[DFT-LDA] Sn9C [R3m]: ΔEf = 0.39 eV/atom
[HSE06+D3(BJ)] CdCl2 [P3m1]: computed energy gap = 5.00 eV; vs experiment: CdCl2 (R-3m): band gap = 6.4 eV (single crystal, near-normal-incidence reflectance)
[PET-OMAD-S (machine-learned potential)] LaGe5 [Immm]: ΔEf = -0.34 eV/atom
[hybrid DFT (HSE06)] WB2 [R-3m]: density of states within about 0.2 eV of the Fermi energy = 0.252 states/eV per atom